DFT results

compound & symmetry & theory & remark & maximum zone-center phonon frequency (no LO-TO splitting) [cm⁻¹] & measured \\
\hline
γ-CuCl & - & BLYP & without LO-TO splitting & 101 & highest zone-centre phonon = 173 cm⁻¹ (single crystal, 80 K, Raman) \\
312 MAX phase Ti3GeC2 & - & HSE06+D3 & without LO-TO splitting & 731 & highest zone-centre phonon = 664 cm⁻¹ (highest Raman-active mode, A1g, Raman spectroscopy) \\
tetragonal URu2Si2 & I4/mmm & BLYP & without LO-TO splitting & 382 & highest zone-centre phonon = 429.1 cm⁻¹ (body-centred tetragonal, single crystal, inelastic neutron scattering) \\
zinc-blende CdTe & F-43m & MS2 & without LO-TO splitting & 137 & highest zone-centre phonon = 141 cm⁻¹ (Raman scattering) \\
monoclinic KPb2Cl5 & P2_1/c & r2SCAN meta-GGA & it relaxed far from the starting structure; without LO-TO splitting & 215 & - \\
xenotime ErPO4 & - & DFT (PBEsol) & without LO-TO splitting & 1045 & highest zone-centre phonon = 1060 cm⁻¹ (single crystal, 295 K, polarised Raman scattering) \\
honeycomb Na2IrO3 & - & PBEsol, harmonic, on the crystal relaxed again in that & without LO-TO splitting & 541 & - \\
trigonal Ca(OH)2 & P-3m1 & r2SCAN meta-GGA & without LO-TO splitting & 3804 & highest zone-centre phonon = 3620 cm⁻¹ (Raman spectroscopy) \\
villiaumite (NaF) & - & r²SCAN+D4 & without LO-TO splitting & 265 & highest zone-centre phonon = 250.5 cm⁻¹ \\
rocksalt PbSe & - & vdW-DF-cx & without LO-TO splitting & 56 & zone-centre TO phonon = 44 cm⁻¹ (300 K) \\
monoclinic Ga2S3 & Cc & r²SCANh & without LO-TO splitting & 413 & highest zone-centre phonon = 411 cm⁻¹ (powder, infrared spectroscopy) \\
tiemannite (HgSe) & - & DFT (PBE) & without LO-TO splitting & 110 & highest zone-centre phonon = 132 cm⁻¹ (far-infrared reflectivity) \\
SrBi2Nb2O9 & Cmc21 & HSEsol & without LO-TO splitting & 922 & - \\
trigonal Cs2HfF6 & P-3m1 & PET-MAD, harmonic, on a structure that the potential relaxed and DFT didn't & without LO-TO splitting & 564 & - \\
cubic TlI & - & AM05 & too near zero to be told from an imaginary frequency; without LO-TO splitting & 17 & zone-centre TO phonon = 52 cm⁻¹ (CsCl type) \\
cubic InAs & F-43m & LAK & without LO-TO splitting & 206 & highest zone-centre phonon = 218.7 cm⁻¹ (zinc blende, 300 K, micro-Raman backscattering) \\